Simulation summary

r2SCAN gives BeCd4S4Se (space group R3m) a calculated lowest direct bandgap of 1.388 eV. When unstrained GeO2 (rutile, P42/mnm) is measured, the band gap is 4.6 eV (single crystal, spectroscopic ellipsometry). HISS predicts that alpha-cristobalite GeO2 (space group P4_12_12, tetragonal) ([100] axis strained uniaxially by +2.25%) has a calculated lowest direct bandgap of 6.800 eV, a strain energy per atom of 1.123 meV per atom and a stress along the uniaxial loading direction (positive for tension) of 1.112 GPa. evGW0@r2SCAN predicts that RhBr3 (space group C2/m) has a calculated lowest direct bandgap of 2.821 eV. r2SCAN+D3(BJ) predicts that CaAgPO4 (space group I-4) has a calculated lowest direct bandgap of 3.192 eV. AM05 gives NaMgRhH6 (space group F-43m) a calculated lowest direct bandgap of 3.347 eV. When SnO2 (P42/mnm) is measured, the band gap is 3.6 eV (n-type). GW (G0W0@PBEsol) predicts that cassiterite (SnO2) (+1.5% biaxial strain parallel to (100)) has a calculated lowest direct bandgap of 2.300 eV. HISS predicts that ZrPtSe3Te (space group P3m1, trigonal) (remark: doubtful) has a calculated lowest direct bandgap of 1.016 eV. r2SCANh gives Cs4Sn3PbSb4 (space group P3m1) (-1.6% biaxial strain in the (10-10) plane) a calculated lowest direct bandgap of 0.616 eV. PBEsol gives GaAl2BP4 (space group Pmm2, orthorhombic) (4.5 GPa) a calculated lowest direct bandgap of 0.677 eV. LDA gives strontium magnesium oxide (Sr5MgO6) (space group C2/m, monoclinic) (+3% biaxial strain parallel to (100)) a calculated lowest direct bandgap of 3.306 eV. r2SCAN+rVV10 predicts that double perovskite Ba2MgTeO6 has a calculated lowest direct bandgap of 2.863 eV. rev-vdW-DF2 gives sodium lanthanum tantalum oxide (NaLa2TaO6) (space group P2_1/c, monoclinic) a calculated lowest direct bandgap of 4.371 eV. HSE06 gives Be2Zn3S4Se (space group I-4m2, tetragonal) ([100]–[001] shear strain: +1.2%) a calculated lowest direct bandgap of 3.902 eV. PBEsol predicts that lanthanum zirconium tantalum oxide (LaZrTaO6) (space group P4_2nm, tetragonal) has a calculated lowest direct bandgap of 3.202 eV. HSE06 gives CsCl-type KH (space group Pm-3m) (+1.2% biaxial strain in the (001) plane) a calculated lowest direct bandgap of 4.744 eV, a strain energy per atom of 0.722 meV per atom and an average of the two in-plane principal stresses (tension taken as positive) of 0.604 GPa. r2SCAN gives francium lutetium selenide (FrLuSe2) (space group R-3m, rhombohedral) (under biaxial strain of +1.6% in the (10-10) plane, other dimensions fixed) a calculated lowest direct bandgap of 2.223 eV. SOGGA gives sodium calcium bismuth oxide (NaCa2BiO) (space group P4/mmm, tetragonal) a calculated lowest direct bandgap of 0.505 eV. HISS predicts that ordered GaP0.6Sb0.4 (space group R3m, rhombohedral) ([11-20] axis strained uniaxially by -0.8%) has a calculated lowest direct bandgap of 0.768 eV, a strain energy per atom of 0.739 meV per atom and a stress along the uniaxial loading direction (positive for tension) of -1.236 GPa. revM06 predicts that ordered Cd0.25Zn0.75Te (space group R3m, rhombohedral) has a calculated lowest direct bandgap of 3.316 eV. GW (G0W0@r2SCAN) predicts that beryllium mercury sulfide (BeHg3S4) (space group I-42m, tetragonal) has a calculated lowest direct bandgap of 1.314 eV. DSH predicts that ordered In0.25Ga0.75Te0.75Se0.25 (space group P3m1, trigonal) (+0.75% biaxial strain parallel to (0001)) has a calculated lowest direct bandgap of 1.392 eV. LDA gives ordered SnS0.5Se0.5Te (space group C2, monoclinic) a calculated lowest direct bandgap of 0.386 eV. CAM-B3LYP predicts that calcium scandium silver oxide (Ca2ScAgO4) (space group P4/mmm, tetragonal) has a calculated lowest direct bandgap of 6.562 eV. r2SCAN predicts that BSb (space group P42/mnm) has a calculated lowest direct bandgap of 0.919 eV.